Computed values

Calculations on ZnHgCa2Te4 [R3m, No. 160] with DFT (r2SCAN) yield a calculated smallest direct gap of 0.955 eV.
With DFT (LDA), we obtain for Al2GaScN4 [Pmm2, No. 25] a calculated smallest direct gap of 2.583 eV.
As measured, unstrained MgO (rock salt, Fm-3m) has a band gap of 7.83 eV. With hybrid DFT (HSE06), we obtain for h-magnesia ((11-20) in-plane biaxial strain of +0.75%) a calculated smallest direct gap of 4.995 eV, an energy relative to the unstrained structure of 0.834 meV per atom and a half-trace of the in-plane stress tensor (compression negative) of 1.526 GPa.
With HSE06+D3(BJ), we obtain for HfSnPtSe6 [R3] (-1.2% biaxial strain in the (0001) plane) a calculated smallest direct gap of 1.908 eV, an energy relative to the unstrained structure of 2.628 meV per atom and a half-trace of the in-plane stress tensor (compression negative) of -1.535 GPa.